DFT results

crystal & symmetry & system & functional & result & lab value \\
\hline
monoclinic AgPdO$_{2}$ (silver palladium oxide) & P2/m, #10 & - & r2SCAN+rVV10 & volume per atom 13.0 Å³ per atom & - \\
CaZn2P2 & P-3m1 & (10-11) surface & DFT (r2SCAN) & ionisation energy 4.01 eV & CaZn2P2 (P-3m1): ionisation energy = 5 eV (powder, photoelectron yield spectroscopy) \\
orthorhombic Sr$_{2}$Cu$_{2}$O$_{5}$ (strontium copper oxide) & Pna2$_{1}$, #33 & - & r2SCAN+U+rVV10 & volume per atom 14.4 Å³ per atom & - \\
orthorhombic Cs$_{2}$Mn$_{3}$S$_{4}$ (cesium manganese sulfide) & Ibam, #72 & - & DFT (r2SCAN) & elastic shear modulus 18 GPa; Young's modulus of elasticity 44 GPa & - \\